Computed values

formula, space group, case, method, result, experiment
cubic perovskite lead metastannate, -, -, DFT (PBE), theoretical electronic band gap 1.15 eV, "PbSnO3 (Fd-3m): band gap 2.8 eV (powder, UV-vis diffuse reflectance)"
WGeSi, Cmcm, "biaxially strained by +2% in the (010) plane, cell otherwise fixed", PET-OMAD-S (machine-learned potential), strain energy 16.24 meV/atom; mean in-plane stress (negative in compression) 8.770 GPa, -